{"compound": "RbCr3O5", "space_group": "P21/m", "method": "DFT (r2SCAN)", "formation energy [eV/atom]": -2.3}
{"compound": "InAlCl4", "space_group": "C2/c", "method": "DFT (r2SCAN)", "volume [Å³/atom]": 29, "observed": "InAlCl4 (Pnma): volume 29.78 Å³/atom (298 K, diffraction)"}